In experiments on BN (hexagonal (layered), P63/mmc), the smallest direct gap is 6.42 eV (film, 300 K, photocurrent excitation spectroscopy). PBEsol gives w-BN [P63mc, hexagonal] (+3% biaxial strain in the (0001) plane, other dimensions held) a calculated smallest valence-to-conduction band gap at the same k-point of 7.766 eV.